Simulation summary

At the SevenNet-l3i5 (machine-learned potential) level, Mg2MoN3 [C2/c] shows a wavenumber of the lowest-lying optical phonon at the Brillouin zone centre (negative if imaginary) of 93.61 cm-1. At the HSE06+D3(BJ) level, Bi3S3Te2 [I4/mmm, no. 139] shows a calculated band gap of 0.00 eV. According to TASK, Na5BiO5 [C2/m] (remark: doubtful) has a hole eff. mass (directional harmonic avg.) of 4.531 m0. According to hybrid DFT (HSE06), Ni5Co6Ir [Cmmm, no. 65] (remark: doubtful: it includes the strain energy of another functional's geometry) has a ΔH_f of -0.10 eV per atom. According to BLYP, Sn2Mo [Fddd, no. 70] has a DOS within ~0.4 eV of E_F of 0.522 states/eV per atom. According to SOGGA, Mn2CoIn [F-43m] (+2.4% biaxial strain in the (001) plane, other dimensions held) (remark: doubtful) has a net spin moment of 0.44 μB per atom. In experiments on unstrained Mn2CoIn (F-43m), the saturation moment per atom is 0.475 μB (polycrystal, 5 K, SQUID). At the WC level, Li2GeTe3 [Cm, no. 8] (Cm-ordered) (remark: doubtful: it includes the strain energy of another functional's geometry) shows a ΔH_f of -0.44 eV per atom. According to LAK, Ca6Si2NF [Fm-3m, no. 225] has a hole eff. mass (directional harmonic avg.) of 0.135 m0. According to LAK, NaCdF3 [R3c] (+2% uniaxial strain along [11-20]) has a threshold energy for strong absorption (10 per micrometer) of 5.505 eV, a R(589 nm) of 3.381 %, a refractive index at a wavelength of 589 nm of 1.451, an extinction coefficient at 589 nm of 0.000, a refractive index at a wavelength of 193 nm of 1.596 and an extinction coefficient at 193 nm of 0.269. According to MS1, Pb4Fe [P4/mcc, no. 124] (remark: doubtful) has a DOS within ~0.4 eV of E_F of 0.478 states/eV per atom. According to PET-OMat-S (machine-learned potential), TiV2CrC4 [R3m] has a V/N of 9.1 Å³ per atom. According to hybrid DFT (HSE06), Ag2HgSiS4 [Pmn21] (-1.5% biaxial strain in the (001) plane) has a V/N of 22.2 Å³ per atom.